{"formula": "nickel (Ni)", "xc": "WC", "volume [Å³/atom]": 10.4, "measured": "volume = 10.94 Å³/atom (diffraction)"}
{"formula": "NbTi3C4 (niobium titanium carbide)", "sg": "R-3m", "case": "+1% (0001) biaxial strain", "xc": "DFT (LDA)", "lattice constant a [Å]": 3.083, "lattice constant c [Å]": 29.60, "density [g/cm³]": 5.818, "mean distance to the nearest neighbour [Å]": 2.158, "shortest distance from Ti to its first shell of neighbours [Å]": 2.146, "longest distance from Ti to its first shell of neighbours [Å]": 2.168}
{"formula": "MnFeAl2Sn2 intermetallic", "sg": "P-4m2", "xc": "DFT-PBEsol", "volume [Å³/atom]": 16.6}
{"formula": "K2SnF6", "sg": "P-3", "xc": "DFT-PBEsol", "remark": "doubtful", "hole mass (harmonic mean over directions) [m_e]": 6.465}
{"formula": "CdCl2", "case": "sheet", "xc": "WC", "ionization energy [eV]": 7.80}
{"formula": "Be2Cr2Co intermetallic", "sg": "Pnnm", "xc": "DFT-PBE", "net magnetic moment [μB/atom]": 0.00}
{"formula": "palmierite-type Ba3Nb2O8", "case": "+4.5% strain along [1-100], no Poisson relaxation", "xc": "DFT (r2SCAN)", "energy relative to the unstrained cell [meV/atom]": 8.811, "uniaxial stress, positive in tension [GPa]": 3.751}
{"formula": "AlB3N4", "sg": "R3m", "xc": "PBE+D3(BJ)", "mean electronic relative permittivity": 4.824}
{"formula": "gallium mononitride (GaN)", "case": "+3.6% (11-20) biaxial strain", "xc": "PET-OMat-S (machine-learned potential)", "energy relative to the unstrained cell [meV/atom]": 33.78, "mean in-plane stress, positive in tension [GPa]": 12.10}
{"formula": "YScAl2N4", "sg": "Pmm2", "xc": "DFT (r2SCAN)", "calculated smallest direct gap [eV]": 1.365}
{"formula": "ordered GaTe0.5Se0.5", "case": "isolated sheet, biaxially strained in plane by +3%", "xc": "DFT (r2SCAN)", "remark": "doubtful", "ionization energy [eV]": 5.92}
{"formula": "cobalt dibromide (CoBr2)", "case": "isolated sheet, biaxially strained in plane by -1.5%", "xc": "hybrid DFT (HSE06)", "largest spin moment on one atom [μB]": 2.615}
{"formula": "stannite Cu2HgGeS4", "case": "+1.5% (001) biaxial strain", "xc": "DFT-PBEsol", "lowest optical phonon at the zone centre (negative if imaginary) [cm⁻¹]": 43.91}
{"formula": "potassium aluminium molybdate (KAlMo2O8)", "sg": "P-3m1", "case": "at 1.5 GPa", "xc": "DFT-PBEsol", "lowest optical phonon at the zone centre (negative if imaginary) [cm⁻¹]": -35.35, "mean electronic relative permittivity": 3.190, "long-wavelength refractive index (mean over directions)": 1.786, "birefringence (extraordinary less ordinary index)": -0.045}
{"formula": "BaCaPd4As4", "sg": "I4/mmm", "xc": "MS2", "density of states within about 0.2 eV of the Fermi level [states/eV per atom]": 0.317}
{"formula": "purple plague (gold dialuminide)", "sg": "Fm-3m", "case": "at 10 GPa", "xc": "DFT-PBE", "volume [Å³/atom]": 17.4, "measured": "AuAl2 (Fm-3m) at ambient pressure: volume = 18.00 Å³/atom (diffraction)"}